{"compound": "monoclinic Nb1 P2 Ta1", "space_group": "Pc", "system": "ordered, space group Pc, 75% unlike pairs", "method": "DFT-PBEsol", "total energy minus that of the Pc configuration in which 38% of pairs are unlike [meV per atom]": -0.106}
{"compound": "Bi2 Ge1 Te4", "system": "sheet, uniaxial ΔL/L0 = -1% along the in-plane direction orthogonal to a shortest lattice vector", "method": "HSE06@PBE", "theoretical minimum direct energy gap [eV]": 0.992}
{"compound": "hcp magnesium", "space_group": "P6₃/mmc", "system": "+2.25% [112̄0] uniaxial strain, lateral dimensions fixed", "method": "EAM (force field)", "lowest zone-center optical phonon frequency (negative if imaginary) [cm^-1]": 135.5}
{"compound": "orthorhombic Al1 Au1 O6 Ti2", "space_group": "Pmm2", "method": "LDA+U", "remark": "doubtful", "orientationally averaged effective hole mass (harmonic average) [m0]": 6.830}
{"compound": "triclinic O4 Rb4 Sn1", "space_group": "P1̄", "system": "uniaxial strain ∥ [100]: +2%", "method": "AM05", "theoretical minimum direct energy gap [eV]": 2.286}
{"compound": "orthorhombic Al1 O6 Sb2 Ti1", "space_group": "Pmm2", "system": "under 7.5 GPa pressure", "method": "DFT-PBEsol", "net spin moment [Bohr magnetons per atom]": 0.06}
{"compound": "orthorhombic O4 Si1 Sn1", "space_group": "Pnc2", "method": "DFT-PBEsol", "polycrystalline transverse sound velocity [km/s]": 3.887, "θD from elastic constants [K]": 605.4}
{"compound": "rock-salt AgCl", "space_group": "Fm-3m", "observed": "volume = 21.33 Å³/atom (diffraction)", "method": "PBE+D3(BJ)", "V/N [Å³/atom]": 20.9}
{"compound": "trigonal Al1 N3 Sc2", "space_group": "P3̄m1", "system": "uniaxial strain ∥ [11̄00]: +2%", "method": "rSCAN", "V/N [Å³/atom]": 10.5}
{"compound": "orthorhombic Ba1 Te6 Zr1", "space_group": "Amm2", "method": "PBE+D3(BJ)", "density of electronic states g(E) within roughly 0.2 eV on either side of the Fermi level [states/eV per atom]": 0.391}
{"compound": "cubic B1 Gd1 Rh3", "space_group": "Pm3̄m", "system": "strained +1.5% in shear between [110] and [001]", "observed": "unstrained B1 Gd1 Rh3 (cubic perovskite, Pm-3m): saturation moment per atom = 1.384 μB (powder, in a saturating field, SQUID magnetometry)", "method": "DFT-r2SCAN", "net spin moment [Bohr magnetons per atom]": 1.27}
{"compound": "orthorhombic O8 Si3 Zr1", "space_group": "C222", "method": "MACE-MPA-0 (machine-learned potential)", "V/N [Å³/atom]": 10.2}